Calculated properties

compound	symmetry	case	functional	remark	result	experimental value
Hf1 O4 Ti1	P21/m, monoclinic	at 3 GPa	GLLB-SC	-	hole effective mass (harmonic mean over directions) 1.761 m_e	-
half-Heusler ScAuSn	F-43m, cubic	-	DFT (PBEsol)	-	longitudinal sound velocity v_l (polycrystalline) 4.275 km s⁻¹; transverse acoustic velocity v_T in polycrystalline form 2.275 km s⁻¹; Debye temperature from elastic constants 269.8 K	-
Fe1 Ni1 Si4	P4/mmm, tetragonal	-	LAK	-	formation energy per atom -0.05 eV/atom	-
Hf2 Se8 Sn1 Zr1	-	two-dimensional structure, under an in-plane biaxial strain of +1%	hybrid DFT (HSE06)	doubtful: the step to a band edge, which was taken from another method's bands, may not hold here	WF 6.31 eV	-
Sb2AsPO8	-	sheet	DFT (PBEsol)	doubtful	VBM depth below vacuum 6.59 eV	-
6H-SiC	P63mc	+1% uniaxial strain along [11-20]	GLLB-SC	-	hole effective mass (harmonic mean over directions) 0.612 m_e	unstrained SiC (6H, P63mc): hole mass 1 m_e (single overall value)
CuAu-ordered InGaP2	P-4m2, tetragonal	-	DFT (PBE)	without LO-TO splitting	highest-frequency Γ mode without LO–TO splitting 326 cm-1	InGaP2 (alloy, F-43m): highest zone-centre phonon 372 cm⁻¹ (infrared transmission)
Ge2 S1 Se1	-	two-dimensional structure, +4% uniaxial strain along the shortest lattice vector, other dimensions fixed	CHGNet 0.3.0 (machine-learned potential)	doubtful: it relaxed to a cell whose proportions differ from the given one's by over 8%	elastic strain energy 5.484 meV per atom; uniaxial stress as force per unit width (positive for tension) 0.875 N/m	-
wurtzite InP	P63mc, hexagonal	-	SCAN	-	C33 139.9 GPa; C44 29.08 GPa	-
InGaSeTe	P-6m2	-0.5% biaxial strain in the (0001) plane	PBE+D3(BJ)	-	lowest zone-center optical phonon frequency (negative if imaginary) 18.09 cm-1	-
NaCrNbS4	P2/m	-	DFT (PBE)	-	crystal density 3.413 g/cm3; mean nearest-neighbor separation 2.481 Å; lattice parameter along the a axis 5.845 Å; lattice parameter b 3.455 Å; lattice parameter c 7.383 Å; lattice angle β of the conventional cell 104.9 °	-
La1 Ni3 Pb2	P6/mmm, hexagonal	at 4.5 GPa	DFT (PBE)	-	DOS near E_F (about ±0.2 eV) 1.084 states/eV per atom	-